At the r²SCAN+rVV10 level, ottemannite Sn2S3 shows a calculated least direct gap of 0.92 eV.
According to hybrid DFT (HSE06), Ti2Pr2O7 in P21, #4 (remark: 4f levels left out) has a calculated least direct gap of 4.60 eV.
According to hybrid DFT (HSE06), Ruddlesden-Popper Al2La2SrO7 has a calculated least direct gap of 4.68 eV and a calculated band gap with spin-orbit coupling of 4.38 eV.
At the DFT (r2SCAN) level, Ta3RbO8 in P21/m, #11 (spin-restricted) shows a calculated least direct gap of 4.29 eV.
According to r²SCAN+U, V2Ca2BaO8 in P-3, #147 has a calculated least direct gap of 4.44 eV and a calculated band gap with spin-orbit coupling of 4.36 eV.
At the hybrid DFT (HSE06) level, Be2TeSe in P-4m2, #115 shows a calculated least direct gap of 2.60 eV.
At the hybrid DFT (HSE06) level, Rb2LiTlCl6 in Fm-3m shows a calculated least direct gap of 2.93 eV.
According to hybrid DFT (HSE06), stibnite-type BiSbSe3 has a calculated least direct gap of 1.33 eV.
At the hybrid DFT (HSE06) level, MgSrBaSi2O7 in P21, #4 shows a calculated least direct gap of 6.43 eV.
According to hybrid DFT (HSE06), Ge2As2O7 in C2/c, #15 has a calculated least direct gap of 5.59 eV, a calculated band gap with spin-orbit coupling of 5.58 eV, a density of 2.97 g/cm³ and an energy above competing phases of 40 meV/atom.
At the hybrid DFT (HSE06) level, Ag3Hf2F14 in P-1 shows a calculated least direct gap of 2.88 eV.
At the hybrid DFT (HSE06) level, Nb2Sr3O8 in R-3m, #166 shows a calculated least direct gap of 5.86 eV.
At the hybrid DFT (HSE06) level, KCdAs in P4/nmm shows a calculated least direct gap of 0.84 eV and a calculated band gap with spin-orbit coupling of 0.74 eV.
In the lab, HfNCl (R-3m) shows a smallest direct gap of 4.0 eV (powder, optical spectroscopy) and a band gap of 3.5 eV (β, indirect, approximate). At the hybrid DFT (HSE06) level, HfNCl in R-3m shows a calculated least direct gap of 3.64 eV and a calculated band gap with spin-orbit coupling of 3.19 eV.
According to hybrid DFT (HSE06), LiInSnO4 in Imma has a calculated least direct gap of 3.93 eV and a calculated band gap with spin-orbit coupling of 3.92 eV.
According to hybrid DFT (HSE06), HgCs2F4 in I4/mmm, #139 has a calculated least direct gap of 5.30 eV and a calculated band gap with spin-orbit coupling of 3.61 eV.
At the hybrid DFT (HSE06) level, LiCuAl2S4 in I-4 shows a calculated least direct gap of 3.63 eV.
According to hybrid DFT (HSE06), Al2Zn3Te6 in R3, #146 has a calculated least direct gap of 2.44 eV, a calculated band gap with spin-orbit coupling of 2.20 eV, a density of 5.00 g/cm³ and an energy above competing phases of 19 meV/atom.
At the hybrid DFT (HSE06) level, CuGa2SbTe2 in I-4m2 shows a calculated least direct gap of 0.59 eV and a calculated band gap with spin-orbit coupling of 0.35 eV.
At the hybrid DFT (HSE06) level, SrHfB2O6 in R-3, #148 shows a calculated least direct gap of 7.20 eV.
Experimentally, Bi2Al4O9 (Pbam) has a density of 6220 kg/m³. At the hybrid DFT (HSE06) level, Bi2Al4O9 in Pbam shows a calculated least direct gap of 4.19 eV, a calculated band gap with spin-orbit coupling of 4.02 eV, a density of 6.21 g/cm³ and an energy above competing phases of -27 meV/atom.
According to hybrid DFT (HSE06), V2HfO6 in C2/m, #12 has a calculated least direct gap of 3.01 eV, a density of 5.09 g/cm³ and an energy above competing phases of 19 meV/atom.
According to hybrid DFT (HSE06), Cs2CoSiO4 in Cmc21 has a calculated least direct gap of 4.29 eV, a density of 4.57 g/cm³ and an energy above competing phases of -29 meV/atom.
According to hybrid DFT (HSE06), AlBi2S4Br in C2/m, #12 has a calculated least direct gap of 2.59 eV.